DFT results

With GGA-PBEsol, we obtain for phosphorus on the oxygen site (P_O) in cubic Gd2O3 (1 of 24 replaced) a net magnetic moment of the simulation cell (spin only) of 113 μB and a largest single-site spin moment (m_max) of 6.857 μB.
In experiments on Li3SbO4 (P2/c), the volume is 9.49 Å³/atom (293 K, diffraction). With SevenNet-l3i5 (machine-learned potential), we obtain for Li3SbO4 (P2/c) a volume of 9.9 Å³ per atom.